Heusler MnCo2Si (Fm-3m) by DFT (PBEsol) => D(E) averaged from about 0.2 eV below to about 0.2 eV above E$_{F}$ 0.308 states/eV per atom, mean magnitude of the group velocity on the Fermi surface 5.059 10⁵ m/s, spin polarization near E$_{F}$ 97.77 %, largest local spin magnetic moment μ$_{spin}$ 2.853 μB; vs experiment: ordered moment 3.57 μB (Heusler, for Mn)
Ga$_{2}$SeS, atomically thin sheet by DFT (PBE) (remark: doubtful) => electron affinity (EA) 3.45 eV
SnSi2Ge3 (Imm2), (010) surface, 12.1 Å film, hydrogen-capped by DFT (PBEsol) => ionisation energy 4.17 eV
WP(11$\bar{2}$0) slab (P$\bar{6}$m2), d$_{slab}$ = 9.6 Å by DFT (PBEsol) => D(E) averaged from about 0.2 eV below to about 0.2 eV above E$_{F}$ 0.728 states/eV per atom
ScCl$_{3}$ (R$\bar{3}$) by PET-OMat-S+D3(BJ) (machine-learned potential) => E$_{form}$ -2.42 eV per atom; vs experiment: formation enthalpy -925.1 kJ/mol (298 K)
Sb2Te2S, sheet by PBEsol+D3(BJ) => ionisation energy 4.93 eV
Au4Ag (R-3m) by MACE-MPA-0 (machine-learned potential) => cell volume per atom 18.0 Å³/atom
M'-TaYO$_{4}$, neutral vacancy on the Ta sublattice ($\mathrm{V_{Ta}}$), 24 atoms per supercell by DFT (PBE) => mean outward displacement of first-shell atoms from the defect site 0.193 Å, largest displacement magnitude among host-lattice atoms 0.336 Å
Pt$_{2}$GeSi(100) slab (Pmn2$_{1}$), d$_{slab}$ = 7.3 Å by PET-OMat-S (machine-learned potential) => specific surface energy 1.18 J/m^2
Cu, (110) surface slab, ≈9 Å thick, Cu → Au substitution at the outermost Cu sites by DFT (PBEsol) (remark: doubtful) => D(E) averaged from about 0.2 eV below to about 0.2 eV above E$_{F}$ 0.283 states/eV per atom
SnCu$_{3}$(100) slab (Pmmn), d$_{slab}$ = 8.7 Å by DFT (PBE) => calculated energy band gap 0.00 eV; vs experiment: bulk SnCu3 (phase not stated): band gap 0 eV (a metal, no gap)
SnAgNi$_{2}$ (Fm$\bar{3}$m) by optB88-vdW => D(E) averaged from about 0.4 eV below to about 0.4 eV above E$_{F}$ 0.598 states/eV per atom
Fe$_{3}$Pt$_{2}$Ni (C2/m) by PET-OMat-S (machine-learned potential) => cell volume per atom 13.2 Å³/atom
Al$_{3}$GaO$_{6}$ (R3) by DFT (LDA) => calculated largest spacing between adjacent energy levels near the Fermi level 5.083 eV, calculated occupied-unoccupied gap 5.083 eV; vs experiment: Al3GaO6 (alloy, R-3c): band gap 7.88 eV (film, XPS energy-loss onset)
VNiF (R3m), (11-20) surface, 5.2 Å film by DFT (PBE) => mean distance to the closest neighbouring atom 2.093 Å, extent of the slab's atomic coordinates along the surface normal 4.387 Å, minimum atomic pair distance r$_{min}$ 1.949 Å
NiPtGeSi(100) slab (Pmn2$_{1}$), d$_{slab}$ = 7.0 Å by DFT (r2SCAN) => work function 4.87 eV